{"formula": "Sc4Zr2Nb4SnC8", "sg": "P2/m", "xc": "r2SCAN", "cell volume per atom [Å^3/atom]": 14.4}
{"formula": "TaSi₂P₂SeS", "sg": "Pnma, orthorhombic", "xc": "r2SCAN", "cell volume per atom [Å^3/atom]": 21.7}
{"formula": "Pt₃Ga₂GeSi₃", "sg": "Pcca, orthorhombic", "xc": "r2SCAN", "cell volume per atom [Å^3/atom]": 16.3}
{"formula": "BaCeTiN₃", "sg": "P2₁/c, monoclinic", "xc": "r2SCAN", "cell volume per atom [Å^3/atom]": 17.4}
{"formula": "Fe₃Pt", "sg": "P4/mmm, tetragonal", "experiment": "Fe3Pt (Pm-3m): volume 14.49 Å³/atom (diffraction)", "xc": "r2SCAN", "cell volume per atom [Å^3/atom]": 12.9}
{"formula": "LaBiSe", "sg": "P4/nmm, tetragonal", "xc": "r2SCAN+rVV10", "cell volume per atom [Å^3/atom]": 29.3}
{"formula": "TiO2", "sg": "P21/c", "experiment": "TiO2 (P42/mnm): volume 10.38 Å³/atom (diffraction)", "xc": "r2SCAN", "cell volume per atom [Å^3/atom]": 10.3}
{"formula": "Ag₃AuRu₂(SO₄)₆", "sg": "C2/m, monoclinic", "xc": "r2SCAN", "cell volume per atom [Å^3/atom]": 13.0}
{"formula": "ScCu₁₄Al", "sg": "Amm2, orthorhombic", "xc": "r2SCAN", "cell volume per atom [Å^3/atom]": 12.2}
{"formula": "ThSi₂N₂", "sg": "P-3m1, trigonal", "xc": "r2SCAN+D4", "cell volume per atom [Å^3/atom]": 16.6}
{"formula": "Y₂CI₂", "sg": "P-3c1, trigonal", "xc": "rev-vdW-DF2", "cell volume per atom [Å^3/atom]": 27.4}
{"formula": "In3Ga3As2Se6", "sg": "P2", "xc": "r2SCAN+rVV10", "cell volume per atom [Å^3/atom]": 26.8}
{"formula": "Y₃NiPd", "sg": "R3, rhombohedral", "xc": "r2SCAN", "cell volume per atom [Å^3/atom]": 23.6}
{"formula": "CaFe2O4-type magnesium aluminium oxide", "experiment": "MgAl2O4 (Fd-3m): volume 9.87 Å³/atom (diffraction)", "xc": "HSE06", "cell volume per atom [Å^3/atom]": 8.5}
{"formula": "hafnium tritelluride", "sg": "P2₁/m, monoclinic", "xc": "r2SCAN+rVV10", "cell volume per atom [Å^3/atom]": 29.2}
{"formula": "vanadium difluoride", "sg": "I4/m, tetragonal", "experiment": "VF2 (P42/mnm): volume 12.44 Å³/atom (diffraction)", "xc": "r2SCAN+U", "cell volume per atom [Å^3/atom]": 15.3}